DFT results

Formula & Symmetry & Case & Functional & Result & experiment \\
\hline
rhombohedral ordered GeSe0.75S0.25 & R3m & - & r²SCAN+rVV10 & average volume per atom 22.3 Å^3/atom & - \\
β-molybdenum digermanide & - & spin-orbit: if heavy & r²SCAN & ρ(300 K) for 8 nm × 8 nm wire (r2SCAN, SOC-corrected where applicable) 38.8 uOhm cm & - \\
trigonal Nd3ON2 & P-3m1 & (01-11) facet & r²SCAN & E_surf 1.28 J m⁻² & - \\
orthorhombic SrCaPbZr3O9 & Pnma & - & r²SCAN & average volume per atom 13.7 Å^3/atom & - \\
hexagonal Ca3Mg6Ge2Si3 & P63/m & (11-23) facet & r²SCAN & workfunction 3.64 eV & - \\
TaOF3 & Immm & - & HSE06 & theoretical direct band gap 4.49 eV & - \\
NaTi3W2Fe2Co3As6 & P3m1 & (0001) surface, no spin & r²SCAN & E_surf 0.56 J m⁻² & - \\
Ta2Mn3Ge & P63/mmc & - & r²SCAN & shear elastic modulus 119 GPa; tensile modulus 292 GPa & - \\
tetragonal Ta5Sb2As & I4/mcm & - & r²SCAN+rVV10 & formation energy -0.10 eV per atom & - \\
trigonal Au3AsS3 & P-3m1 & - & Boltzmann equation in r²SCAN+rVV10 & r2SCAN BTE coherent share of κ_lat at 300 K 8.44 %; ratio of maximum to minimum directional lattice thermal conductivity at 300 K from the Boltzmann transport equation with the r2SCAN functional 1.81; κ_lat along the lowest-conductivity axis (T = 300 K, BTE, r²SCAN) 0.66 W/m·K; ⟨Γ/ω⟩ (phonon BTE, r2SCAN, 300 K) 1.47 %; direction-averaged lattice contribution to the thermal conductivity at 300 K from Boltzmann transport theory at the r2SCAN level 1.01 W/m·K & - \\
Ta3Os & Pm-3n & - & r²SCAN & shear elastic modulus 118 GPa; tensile modulus 309 GPa & - \\
cubic V3W intermetallic & Pm-3n & (110) facet & r²SCAN & E_surf 2.86 J m⁻² & - \\
monoclinic dipotassium pentaselenide (K2Se5) & C2/m & - & r²SCAN+rVV10 & theoretical Kane parameter E_p for the transition across the lowest direct bandgap 0.73 eV & - \\
Sc3AlH & Pm-3m & (110) surface & r²SCAN & E_surf 1.42 J m⁻² & - \\
rhombohedral SnGeTeS & R3m & - & r²SCAN+rVV10 & average volume per atom 26.3 Å^3/atom & - \\
tetragonal Ag3In8Ga intermetallic & P422 & - & r²SCAN, from the Fermi surface & average unscreened plasma frequency 6.78 eV & - \\
KBaIn2Nb4O12 & R-3m & - & r²SCAN & net magnetization 0.00 Bohr magnetons per atom & - \\
Hf2TiN3 & I4/mmm & - & r²SCAN+DMFT at 600 K with no U on the anions & DMFT optical spectral weight below 0.5 eV relative to band theory 92 %; visible light transmittance of a 10 nm film (DMFT) 48 %; solar absorptivity of the planar metal surface from dynamical mean-field theory 25 %; α_DMFT(λ = 633 nm) 75.7 per μm; reflectance at a wavelength of 633 nm from dynamical mean-field theory 81 %; paramagnetic gap from the DMFT optics calculation 0.0 eV & - \\
monoclinic TlAg2Ga3Al4Se12 & P21 & - & r²SCAN & bulk modulus B_0 31 GPa & - \\
orthorhombic tetrafluorophosphorane (PHF4) & Cmcm & - & the RPA on the rivals' mixture (on r²SCAN's orbitals) & RPA energy with respect to decomposition products 27 meV atom⁻¹ & - \\
NaSnN & P63mc & - & r²SCAN+rVV10 & average volume per atom 17.4 Å^3/atom & volume = 17.44 Å³/atom (220 K, diffraction) \\
WMo2B3 & Cmcm & - & r²SCAN+D4, with independent particles & film extinction coefficient at 248 nm 2.48; refractive index n of the film at 248 nm 3.24 & - \\
tetragonal titanium tantalum oxide (Ti3TaO8) & P-4m2 & - & r²SCAN & spectral width of the transparent region above the lowest plasmon frequency 0.00 eV; width of the photon-energy interval showing hyperbolic behaviour 0.51 eV; C* (CIE L*C*h) 8; L* 39; CIE a* 0.00; b* (yellowness/blueness) -8 & - \\
CuS & R-3m & - & r²SCAN & net magnetization 0.00 Bohr magnetons per atom & - \\